DFT results

When ordered WSe1.25Te0.75 in #8 (uniaxially strained by +0.75% along [001]) is calculated with MACE-MPA-0+D3(BJ) (machine-learned potential), the volume per atom is 22 Å3/atom. When MnGeO3 ilmenite is calculated with DFT-PBEsol, the volume per atom is 10 Å3/atom. In the lab, MnGeO3 (Pbca) shows a volume of 12.20 Å³/atom (diffraction). We ran PBE+D4 on beta-InSe and found that its volume per atom is 30 Å3/atom. When Ta2Se5 in #25 is calculated with MACE-MPA-0 (machine-learned potential), the volume per atom is 26 Å3/atom.